DFT results

Crystal, Symmetry, System, Method, Remark, Computed bandgap energy [eV], measured
MnSe, I-4m2, biaxially strained by +2% in the (110) plane, GGA-PBEsol, -, 0.72, "unstrained MnSe (NaCl type, Fm-3m): band gap = 2.5 eV"
Ga3AlO6, Cm, under 10 GPa, HSE06@PBE, -, 4.63, "Al0.5Ga1.5O3 (alloy, monoclinic beta, C2/m): band gap = 5.15 eV (film, XPS energy loss onset)"
TiSiC2, P3m1, -, GGA-PBE, -, 1.18, -
BiSb, R3m, -, WC, -, 0.00, -
SnSi5C6, P3m1, under 4.5 GPa, HSE06@PBE, -, 1.51, -
HfSnO4, Cmmm, -, HSE, -, 3.84, -
orthorhombic BiNiO3, Pnma, +1% biaxial strain in the (001) plane, LDA, -, 0.00, "unstrained BiNiO3 (triclinic distorted perovskite, P-1): band gap = 1.1 eV (powder, soft X-ray emission and absorption)"
Fe4Co3Ni, Im-3m, -, r²SCAN, -, 0.00, -
ilmenite-type ZnSiO3, -, -, r²SCAN, -, 4.65, -
S, P3_221, biaxially strained by -0.75% in the (0001) plane, HSE06@PBE, -, 2.87, unstrained S (Fddd): band gap = 2.65 eV (298 K)
15R-SiC, -, -, HSEsol, -, 2.84, "band gap = 3.05 eV (15R, indirect, exciton gap)"
wurtzite MgO, P6_3mc, -, GGA-PBE, -, 3.11, "MgO (magnesia, Fm-3m): band gap = 7.8 eV"
ZrSnS4, -, freestanding sheet, HSEsol, -, 1.03, -
Ga7AlP8, P-4m2, biaxially strained by -2.4% in the (001) plane, HSE06@PBE, -, 1.99, -
In2NAs, P-4m2, -, HSE, -, 0.00, -
GaAlB2N4, Cm, -, PBE0@PBE, -, 6.09, -
β-InSe, P6_3/mmc, -, LDA (VWN), doubtful: the gap is so narrow that the bands may be crossed or inverted, 0.14, "band gap = 1.27 eV (300 K, optical absorption)"
hexagonal Gd2O3, P-3m1, "(0001)-plane biaxial strain: +1%, cell clamped out of plane", LDA (VWN), -, 2.80, "unstrained Gd2O3 (bixbyite, Ia-3): band gap = 5.3 eV"
W3Se5S, -, "freestanding sheet, strained +2% along both in-plane axes", GGA-PBEsol, -, 1.48, -
InGa2Al3N6, P3m1, "(11-20)-plane biaxial strain: -2.4%, cell clamped out of plane", PBEsol+D3, -, 1.26, -
ScAl2BP4, P3m1, -, GGA-PBEsol, -, 0.78, -
ZnSO4, F-43m, -, HSE06@PBE, -, 6.20, -
α-PbO, P4/nmm, -, HSE06@PBE, -, 1.95, "band gap = 1.96 eV (α, direct)"
MnFePt6, P4/mmm, lattice parameters set to MnFeNi6 values, LDA, -, 0.00, -
YGe2GaSe5, P3m1, -, HSE, -, 0.49, -
NaYBi6, P4/mmm, at 1.5 GPa, LDA, -, 0.00, -
Bi2Sr2CaCu2O8, I4/mmm, under 3 GPa, r²SCAN, -, 0.00, -
PbGeSeTe, P4/mmm, on the lattice of SnGeSeTe, r²SCAN, -, 0.00, -
Sc2InN3, Immm, -, PBE0, -, 2.96, -
2H-LiNbS2, -, under 4 GPa, TPSS, -, 0.71, -
delta-TiCu, P4/mmm, -, GGA-PBEsol, -, 0.00, -
antifluorite Rh2P, -, lattice parameters set to Rh2As values, GGA-PBEsol, -, 0.00, "unstrained Rh2P (C1, Fm-3m): band gap = 0 eV (a metal, no gap)"